| compound | space group | theory | result | measured |
|---|---|---|---|---|
| Li2TeO4 (lithium tellurate) | P4_122, #91 | r2SCAN | elastic constant C11 140 GPa; elastic constant C12 37.6 GPa; elastic constant C13 52.4 GPa; elastic constant C33 112 GPa; elastic constant C44 60.6 GPa; elastic constant C66 34.5 GPa | - |
| hexagonal perovskite rubidium nickel chloride | - | r²SCAN+U | elastic constant C11 36.7 GPa; elastic constant C12 12.1 GPa; elastic constant C13 6.9 GPa; elastic constant C33 60.9 GPa; elastic constant C44 1.5 GPa | C11 37.1 GPa (295 K, Brillouin scattering), C33 54.2 GPa (at room temperature, by Brillouin scattering) |
| Co2Rh3 | C2/m, #12 | r2SCAN | elastic constant C11 405 GPa; elastic constant C12 112 GPa; elastic constant C13 146 GPa; elastic constant C22 398 GPa; elastic constant C23 170 GPa; elastic constant C33 337 GPa | - |
| MnO8Pt3 | R-3m, #166 | r²SCAN+rVV10 | elastic constant C11 359 GPa; elastic constant C12 100 GPa; elastic constant C13 33.6 GPa; elastic constant C33 57.0 GPa; elastic constant C44 16.8 GPa; elastic constant C14 3.3 GPa | - |
| ZnP | Pbca | r2SCAN | elastic constant C44 40.7 GPa; elastic constant C55 66.0 GPa; elastic constant C66 58.4 GPa | - |
| PdRhTa2 | I4/mmm, #139 | r2SCAN | elastic constant C11 290 GPa; elastic constant C12 250 GPa; elastic constant C13 173 GPa; elastic constant C33 394 GPa; elastic constant C44 122 GPa; elastic constant C66 135 GPa | - |
| CuMgZr | I4mm, #107 | r2SCAN | elastic constant C11 113 GPa; elastic constant C12 59.2 GPa; elastic constant C13 57.3 GPa; elastic constant C33 110 GPa; elastic constant C44 55.7 GPa; elastic constant C66 41.1 GPa | - |
| C12H12AgK5N2O22S4 | P-1, #2 | r²SCAN+rVV10 | elastic constant C24 3.6 GPa; elastic constant C25 2.1 GPa; elastic constant C26 -7.9 GPa; elastic constant C34 -2.5 GPa; elastic constant C35 2.9 GPa; elastic constant C36 -1.6 GPa | - |